First-principles data

Sc3Zr [Pmmn, orthorhombic] / DFT (r2SCAN) / bulk modulus: 65 GPa
GePt2Sc2Si3 [Cm, monoclinic] / DFT (r2SCAN) / bulk modulus: 137 GPa
PS3Sc8Te3 [R-3m, rhombohedral] / DFT (r2SCAN) / bulk modulus: 75 GPa
BiSi2Sr5 [I4/mcm, tetragonal] / DFT (r2SCAN) / bulk modulus: 34 GPa
ZrVI6 [P-31m] / r2SCAN+U+rVV10 / bulk modulus: 13 GPa
CaCuO2 [Cmcm, orthorhombic] / DFT (r2SCAN) / bulk modulus: 116 GPa [measured: CaCuO2 (P4/mmm): bulk modulus 96 GPa]
SrPd2Al [P63/mmc] / DFT (r2SCAN) / bulk modulus: 61 GPa
Al2CoHf2Ir2Ni [P-4m2, tetragonal] / DFT (r2SCAN) / bulk modulus: 199 GPa
Cl3S8Sb [P-1, triclinic] / r2SCAN+rVV10 / bulk modulus: 11 GPa
Co2Ni2Ir5 [C2/m] / DFT (r2SCAN) / bulk modulus: 283 GPa
Mn3O16P4Ti [Pm, monoclinic] / r2SCAN+U / bulk modulus: 47 GPa
Nb5SnTa2 [I4/mmm, tetragonal] / DFT (r2SCAN) / bulk modulus: 175 GPa
Ca3P2Pd7 [Cmmm, orthorhombic] / DFT (r2SCAN) / bulk modulus: 107 GPa
CLaRh3 [Pm-3m, cubic] / DFT (r2SCAN) / bulk modulus: 192 GPa
La2MnS6Zr [P2_1/c, monoclinic] / DFT (r2SCAN) / bulk modulus: 75 GPa
Ca5MnS6 [C2/m] / DFT (r2SCAN) / bulk modulus: 64 GPa
Ba3In2Pd4Zn2 [P-3m1, trigonal] / DFT (r2SCAN) / bulk modulus: 47 GPa
Ir2NbTi3 [Cmmm, orthorhombic] / DFT (r2SCAN) / bulk modulus: 208 GPa
NH4F·NH3 [Pca21] / r2SCAN+rVV10 / bulk modulus: 24 GPa
Sc2NbC2 [R-3m] / DFT (r2SCAN) / bulk modulus: 129 GPa
MoRuY [Imma, orthorhombic] / DFT (r2SCAN) / bulk modulus: 164 GPa
SiTi [Cmcm, orthorhombic] / DFT (r2SCAN) / bulk modulus: 155 GPa
Mg2NiPdRh2Zn2 [P-4m2, tetragonal] / DFT (r2SCAN) / bulk modulus: 146 GPa
Mo6SiZn [Pm-3, cubic] / DFT (r2SCAN) / bulk modulus: 252 GPa